Computed values

CsCl-type AuMg (+1.5% biaxial strain in the (001) plane) was studied in WC, where its lowest optical phonon at the zone centre (negative if imaginary) equals 207.8 cm⁻¹.

Within SevenNet-0 (machine-learned potential), Ni₃Si₂Sr (#191) is found to have a lowest optical phonon at the zone centre (negative if imaginary) of 40.25 cm⁻¹.

CoIr₂Ni (#12) (+1.5% uniaxial strain along [100]) was studied in PBEsol+SOC, where its density of states within about 0.2 eV of the Fermi level equals 1.385 states/eV per atom, its largest spin moment on one atom equals 1.618 μB and its largest orbital moment on one atom, in size equals 0.086 μB.

Nb₂Pd (#69) (-0.5% biaxial strain in the (100) plane) was studied in PET-MAD-S 1.6 (machine-learned potential), where its volume equals 16.9 Å³/atom.

Within DFT-LDA, ordered KBa₀.₅Sr₀.₅Sb (#115) is found to have an electron effective mass of 0.21 m_e.

Within PET-OMAD-S (machine-learned potential), alpha′-Ag₃In (#221) (+0.5% uniaxial strain along [111]) (remark: without LO-TO splitting) is found to have a highest zone-center phonon of 157 cm-1.

zinc-blende GaSb (F-43m) (at 1.5 GPa) was studied in DFT (PBEsol), where its volume equals 27.8 Å³/atom.

Within rVV10, ordered AlSI₀.₅Br₀.₅ (#8) (remark: without LO-TO splitting) is found to have a highest zone-center phonon of 462 cm-1.

In experiments on unstrained Mn3Si (Fm-3m), the band gap is 0 eV (metallic, no gap). Within DFT-LDA, Mn₃Si (#194) (on the lattice of Mn3Ge) is found to have a calculated band gap of 0.00 eV.

Within DFT (PBEsol), GaAl2NP2 (Imm2) (at 1.5 GPa) is found to have a volume of 16.5 Å³/atom.

Within r2SCAN meta-GGA, Co₄Fe₃Ge (#123) (at 8 GPa) is found to have a volume of 11.1 Å³/atom.

CsCl-type FeV (-1% biaxial strain in the (001) plane) was studied in DFT-LDA, where its calculated band gap equals 0.00 eV.

Within DFT-LDA, ordered Ba₀.₅Sr₀.₅Ge₂As₂ (#10) is found to have a formation energy of -0.45 eV/atom.

Hf3FeRh2 (P4/mmm) was studied in SevenNet-0 (machine-learned potential) (remark: doubtful: it relaxed to a cell whose proportions differ from the given one's by over 8%), where its volume equals 16.8 Å³/atom.

Within HSE06+D3(BJ), ReSeTe (#6) (remark: without LO-TO splitting) is found to have a highest zone-center phonon of 276 cm-1.

Within r2SCANh, BeHg₂MgS₄ (#121) is found to have a calculated smallest direct gap of 2.098 eV.

Al₃GaN₃Sb (#8) was studied in DFT-LDA (remark: doubtful: it includes the strain energy of another functional's geometry), where its formation energy equals -0.67 eV/atom.

AuClIRb (#160) was studied in SevenNet-0 (machine-learned potential), where its lowest optical phonon at the zone centre (negative if imaginary) equals 37.37 cm⁻¹.

Se₂SnZn (#160) was studied in rev-vdW-DF2, where its volume equals 27.5 Å³/atom.

In experiments on unstrained MnNi3 (Cu3Au type, ordered, Pm-3m), the ordered moment is 3.18 μB (for Mn, 298 K, neutron diffraction). L12 MnNi₃ (#221) (-2% uniaxial strain along [110]) was studied in MVS, where its density of states within about 0.2 eV of the Fermi level equals 0.709 states/eV per atom, its mean Fermi velocity equals 3.565 10⁵ m/s, its spin polarisation near the Fermi level equals -56.53 % and its largest spin moment on one atom equals 3.551 μB.

Mg₃STe₂ (#44) was studied in DFT (PBEsol) (remark: without LO-TO splitting), where its highest zone-center phonon equals 325 cm-1.

NiO₆Zn₅ (#12) was studied in M08-HX, where its magnetic moment equals 0.17 μB/atom.

As measured, AlCo2Nb (Fm-3m) has a saturation moment per atom of 0.338 μB (L2_1). Within DFT-LDA, Heusler AlCo₂Nb is found to have a magnetic moment of 0.45 μB/atom.

Within DFT (PBEsol), Sr6AgN (C2/m) is found to have a volume of 38.2 Å³/atom.

AlMg₂NO₂ (#36) was studied in r2SCAN meta-GGA, where its lowest optical phonon at the zone centre (negative if imaginary) equals 185.9 cm⁻¹, its mean electronic relative permittivity equals 3.293 and its long-wavelength refractive index (mean over directions) equals 1.815.

Within DFT (PBEsol), Sr2WO5 (C2/c) is found to have a lattice constant a of 11.31 Å, a lattice constant b of 5.649 Å, a lattice constant c of 7.699 Å, a density of 6.300 g/cm³, a mean distance to the nearest neighbour of 2.043 Å and a β of the conventional cell of 109.8 °.

BiGa₂LaO₆ (#146) was studied in CAM-B3LYP+SOC, where its calculated band gap equals 6.80 eV.

Within PET-OMAD-S (machine-learned potential), Ge₂Si₂WZr (#99) is found to have an elastic constant C44 of 130.5 GPa, a Poisson's ratio (Hill average) of 0.230, a longitudinal speed of sound in a polycrystal of 5.793 km/s, a transverse speed of sound in a polycrystal of 3.429 km/s and an elastic Debye temperature of 454.0 K.

Measurements on Hf3N4 (I-43d) find a band gap of 2.05 eV (soft X-ray absorption and emission spectroscopy). Hf₃N₄ (#12) was studied in GLLB-SC, where its calculated band gap equals 2.26 eV.

Within DFT (PBEsol), Al₅Bi₃Ga₂P₄ (#160) is found to have a bulk modulus of 59 GPa.

SnPb5Te6 (P-31m) was studied in DFT-LDA, where its bulk modulus equals 46 GPa.

HfS₄Te (#12) was studied in rVV10, where its volume equals 24.1 Å³/atom.